DFT results

Task: estimate the r2SCAN meta-GGA result for orthorhombic LiPVO4 (Cmcm).
Answer: net spin moment 0.00 μ_B/atom

Q: What does DFT (PBEsol) give for monoclinic PtPd2Cd (C2/m) (+0.75% equibiaxial strain in (100))?
A: The maximum first-shell bond length around platinum is 2.855 angstrom and the lattice strain perpendicular to the (100) planes is -0.641 %.

Q: What does MACE-MPA-0 (machine-learned potential) give for TaCoCr (P3m1)?
A: The volume is 13.6 Å3/atom.

Q: What does DFT (PBEsol) give for orthorhombic Mn2CoPdNi4 (Pmmm)?
A: The theoretical density is 9.368 g cm⁻³, the mean nearest-neighbour distance is 2.471 angstrom, the cell parameter a is 3.555 angstrom, the length of lattice vector b is 3.597 angstrom, the unit-cell edge length c is 7.070 angstrom and the Co-site bond length averaged over the 12 nearest neighbours is 2.482 angstrom.

Q: What does DFT-LDA give for orthorhombic ordered Ti1.5Zr0.5N (Amm2) (15 GPa)?
A: The near-Fermi-level density of states (DOS, window half-width ≈ 0.2 eV) is 0.485 states/eV per atom.

When MgS (Fm-3m) is measured, the volume is 17.61 Å³/atom (diffraction).
Q: What does r2SCAN meta-GGA give for wurtzite MgS (P63mc)?
A: The volume is 22.7 Å3/atom.

Task: estimate the r2SCAN meta-GGA result for trigonal Hf5NbN6 (P-3m1) (biaxially strained by +1% in the (0001) plane, cell otherwise fixed).
Answer: near-Fermi-level density of states (DOS, window half-width ≈ 0.4 eV) 0.311 states/eV per atom, E(ε) − E(0) 4.401 meV atom⁻¹ and average in-plane stress (σ_xx + σ_yy)/2 (tensile > 0) 6.440 GPa

Task: estimate the r2SCAN meta-GGA result for tetragonal SrSbP (P4/nmm) (biaxially strained by +2.4% in the (001) plane, cell otherwise fixed).
Answer: mean nearest-neighbour distance 2.654 angstrom, d_min(Sr–first shell) 3.040 angstrom and maximum first-shell bond length around strontium 3.322 angstrom

Task: estimate the r2SCAN meta-GGA result for In3Ga2As5 (R3m) (+0.8% biaxial strain in the (11-20) plane).
Answer: unit-cell edge length c 51.94 angstrom, theoretical density 5.381 g cm⁻³, mean nearest-neighbour distance 2.537 angstrom, d_min(In–first shell) 2.608 angstrom, maximum first-shell bond length around indium 2.660 angstrom and lattice strain perpendicular to the (11-20) planes -0.497 %

Measurements on unstrained LiO (P63/mmc) find an optical gap of 3.0 eV (powder, 295 K, UV/Vis diffuse reflectance).
Task: estimate the DFT (PBE) result for hexagonal LiO (+1.6% [11-20] uniaxial strain, lateral dimensions fixed).
Answer: calculated minimum vertical band gap 2.066 eV

Task: estimate the SevenNet-0 (machine-learned potential) result for cubic ScRuCd2 (Fm-3m).
Answer: volume 19.0 Å3/atom

Task: estimate the PET-OMat-S (machine-learned potential) result for trigonal Cr2NCl (P3m1).
Answer: bulk elastic modulus 62 GPa

Q: What does HSEsol give for Pb3ZrTi2O9 (Pmm2) (+2% biaxial strain in the (001) plane, other dimensions held)?
A: The calculated E_g is 3.35 eV.

Q: What does PET-OMAD-S (machine-learned potential) give for tetragonal Ba2ZrS4 (I4/mmm) (-0.5% equibiaxial strain in (001))?
A: The volume is 26.9 Å3/atom.

Q: What does WC give for Hf3ZrO8 (I-42m)?
A: The calculated minimum vertical band gap is 4.448 eV.

Q: What does LDA (VWN) give for tetragonal Sr2AlNbO6 (P4/mmm)?
A: The calculated E_g is 0.48 eV.